Simulation summary

| compound | space group | case | functional | remark | result | experimental value |
|---|---|---|---|---|---|---|
| hexagonal BaPdO3 | P6_3mc | on the lattice of CaPdO3 | HSE06 | - | conduction-band effective mass 1.03 mₑ | - |
| tetragonal Y2CrPt3Si4 | P-4m2 | - | r2SCAN | - | net magnetization 0.27 μB/atom | - |
| monoclinic C25H23NS | C2 | - | PBEsol+D3 | doubtful | conduction-band effective mass 2.96 mₑ | - |
| tetragonal Ca4Ti3O10 | I4/mmm | - | mBEEF | - | atomic volume 12.0 A^3/atom | - |
| SrO | Pm-3m | at 20 GPa | HSE06 | - | computed minimum direct band gap 4.240 eV; orientationally averaged effective hole mass (harmonic average) 0.767 mₑ | SrO (Fm-3m): smallest direct gap 5.79 eV (at X, at an unstated temperature, by optical measurements, on a single crystal) |
| Ni2AuCuIn8 | P422 | - | r2SCAN | - | atomic volume 19.5 A^3/atom | - |
| monoclinic Ti6C3N2 | C2/m | -1% biaxial strain in the (010) plane | r2SCAN | - | unit-cell parameter a 5.230 Å; b lattice parameter 9.165 Å; c-axis length 5.192 Å; ρ 4.976 g/cm^3; average nearest-neighbour interatomic distance 2.055 Å; shortest C–neighbor distance in the first coordination shell 2.022 Å | - |
| SbInO3 | Pnma | +1.2% shear strain between [010] and [001] | BEEF-vdW | - | computed minimum direct band gap 2.027 eV | - |
| monoclinic Fe3Pt2Ni | C2/m | at 6 GPa | PBEsol | - | net magnetization 1.58 μB/atom | - |
| monoclinic Mo3ReS6Te2 | Cm | at 4 GPa | r2SCAN+D3(BJ) | - | longest Re–neighbour distance in the first coordination sphere 2.378 Å; dilatation ΔV/V -6.874 % | - |
| tetragonal NpRh2Ge2 | I4/mmm | - | r2SCAN-L | - | net magnetization 0.85 μB/atom | - |
| tetragonal Ca4Zr3O10 | I4/mmm | - | HSE06 | - | ρ 4.135 g/cm^3; average nearest-neighbour interatomic distance 2.159 Å; unit-cell parameter a 4.103 Å; c-axis length 28.33 Å; ⟨dNN⟩ (Zr site, 6-fold coordination) 2.054 Å | - |
| triclinic C10H4N2S2 | P-1 | at 4 GPa | rVV10 | - | atomic volume 10.5 A^3/atom | C10H4N2S2 (P-1) at ambient pressure: volume 12.78 Å³/atom (173 K, diffraction) |
| tetragonal WRuCu | I4mm | - | PBEsol | - | atomic volume 13.6 A^3/atom | - |
| ZnGeSe3 | R-3 | - | r2SCAN | - | atomic volume 23.4 A^3/atom | - |
| rhombohedral BaSrIrMg | R3m | - | PBEsol | - | atomic volume 35.5 A^3/atom | - |